PdNiK4S4 [C2/m], biaxial ε∥ = -2.4%, (001) plane
functional: DFT-HSE06
computed direct gap Eg,dir: 2.853 eV
E_strain: 5.748 meV atom⁻¹
average of the two in-plane principal stresses (tension taken as positive): -1.592 GPa

MnLaGe [Pmmn], ferromagnetic alignment
functional: HISS
computed energy gap: 0.00 eV

ZnSn4Se2Te3 [R3m]
functional: PET-OMAD-S (machine-learned potential)
E_form: -0.32 eV/atom

B7P2AsSb4 [R3m]
functional: GW (G0W0 from HSE06)
computed energy gap: 1.05 eV

VMnCo4Ga2 [R-3m], -1.5% biaxial strain in the (0001) plane
functional: DFT-PBEsol
volume per atom: 11.2 Å³ per atom

NbHf2C2N [Imm2]
functional: DFT-PBEsol
computed energy gap: 0.00 eV

CsCdSbP2 [C2/m]
functional: DFT-PBEsol
volume per atom: 29.5 Å³ per atom

AlTa [P4/mmm], cell parameters taken from TaRu
functional: DFT-r2SCAN
mean density of states in a window of roughly ±0.2 eV centred on EF: 0.639 states/eV per atom
average electron speed at the Fermi level: 5.565 10⁵ m/s

PdYSb2 [P4/nmm]
functional: PBEsol+D3(BJ)
mean density of states in a window of roughly ±0.4 eV centred on EF: 0.546 states/eV per atom
maximum phonon frequency at Γ (simulation cell): 192.5 cm-1

Ga6Te2Se3S [P3m1]
functional: r²SCAN+D3(BJ)
E_form: -0.57 eV/atom

TiNi2Al [Fm-3m], -1.6% biaxial strain in the (001) plane
functional: MEAM (force field)
volume per atom: 12.1 Å³ per atom

Ag5Co6Nb [Cmmm]
functional: DFT-HSE06
total magnetic moment per atom: 0.94 Bohr magnetons per atom

Mn7MgS4Se4 [P3m1]
functional: PET-OMat-S (machine-learned potential)
remark: not the ground state
Hill shear modulus: 16.90 GPa
Hill-averaged Young's modulus: 45.66 GPa
C11: 73.63 GPa
C12: 37.62 GPa
C13: 39.58 GPa
C33: 80.42 GPa

TiZrSr2O6 [P4/mmm], cell parameters taken from Ca2ZrTiO6
functional: revTPSS
computed energy gap: 1.98 eV

SnBiPS6 [R3], biaxial ε∥ = -1.5%, (0001) plane
functional: rev-vdW-DF2
E_strain: 3.575 meV atom⁻¹
average of the two in-plane principal stresses (tension taken as positive): -1.728 GPa

SrSi2-type barium disilicide
functional: WC
volume per atom: 25.0 Å³ per atom
observed: BaSi2 (P-3m1): volume 25.20 Å³/atom (diffraction)

WMn3O8 [P2]
functional: SevenNet-l3i5 (machine-learned potential)
remark: not the ground state
min. optical phonon freq. at Γ (imag. as negative): 121.2 cm-1

Co4Pd4Fe [C2/m]
functional: DFT-r2SCAN
computed energy gap: 0.00 eV

Pt3CaSi2 [P6/mmm]
functional: DFT-PBEsol
min. optical phonon freq. at Γ (imag. as negative): -38.79 cm-1

Ni2Pt2Co3Mn [P-4m2], at p = 4 GPa
functional: DFT-HSE06
volume per atom: 12.7 Å³ per atom

MnPt9Au2 [P4/mmm]
functional: r²SCAN+SOC
computed energy gap: 0.00 eV

barium platinate [P63/mmc]
functional: DD-r²SCANH
computed direct gap Eg,dir: 4.544 eV

C10H8ClNO2S [P-1]
functional: DFT (LDA)
remark: doubtful
electron effective mass m*: 4.01 m₀

Mn2Cd2SSe3 [P1], under uniaxial strain of +1.2% in the [001] direction
functional: DFT-r2SCAN
hole conductivity effective mass (directional harmonic mean): 0.720 m₀
maximum local spin moment: 4.393 Bohr magnetons
E_strain: 0.503 meV atom⁻¹
σ (uniaxial, tension positive): 0.552 GPa